## AuBe5-type Ni5Zr
DFT (r2SCAN) results
formation energy from the elements: -0.30 eV per atom
lab value: formation enthalpy = -209.9 kJ/mol (powder, calorimetry)

## YPdGa (space group P-62m)
DFT (r2SCAN) results
formation energy from the elements: -0.92 eV per atom

## orthorhombic InMgCl3 (space group No. 62)
r2SCAN+rVV10 results
formation energy from the elements: -1.74 eV per atom

## cubic Ni3Ti3N (space group No. 227)
DFT (r2SCAN) results
formation energy from the elements: -0.87 eV per atom

## rhombohedral In4LaCa2Sr (space group No. 166)
DFT (r2SCAN) results
formation energy from the elements: -0.58 eV per atom

## tetragonal Ag3CuZr8 (space group No. 123)
DFT (r2SCAN) results
formation energy from the elements: -0.11 eV per atom

## orthorhombic Ag3Mg2Sc3 (space group No. 71)
DFT (r2SCAN) results
formation energy from the elements: -0.18 eV per atom

## YCoP (space group P-6m2)
DFT (r2SCAN) results
formation energy from the elements: -1.07 eV per atom

## orthorhombic SnZn2 (space group No. 63)
DFT (r2SCAN) results
formation energy from the elements: 0.12 eV per atom

## rhombohedral Mn4VHf (space group No. 160)
DFT (r2SCAN) results
formation energy from the elements: -0.04 eV per atom

## triclinic C18H12N2O2 (space group No. 2)
r2SCAN+rVV10 results
formation energy from the elements: -0.10 eV per atom

## orthorhombic Ir3MgSc2 (space group No. 65)
DFT (r2SCAN) results
formation energy from the elements: -0.90 eV per atom

## Cs2CuScBr6 (space group Fm-3m)
r2SCAN+rVV10 results
formation energy from the elements: -1.71 eV per atom

## CuZn2 (space group Pnma)
DFT (r2SCAN) results
formation energy from the elements: -0.09 eV per atom
lab value: CuZn2 (phase not stated): formation enthalpy = -10.4 kcal/mol, or -0.15 eV/atom (298 K)

## Na2MgThS4 (space group P2/m)
DFT (r2SCAN) results
formation energy from the elements: -1.82 eV per atom

## rhombohedral Pt6Ba2GeB (space group No. 166)
DFT (r2SCAN) results
formation energy from the elements: -0.72 eV per atom